Calculated properties

Bi₂S₃ (P31c), (0001) plane strained biaxially by +1.6% by DFT (PBEsol) -> electron effective mass m* 0.23 m0 [expt.: Bi2S3 (Pnma): electron mass = 0.76 m_e (polycrystal, 3.4e+19 carriers per cm³, 295 K)]
ilmenite-type MgGeO₃ by DFT (PBEsol) -> electron effective mass m* 0.33 m0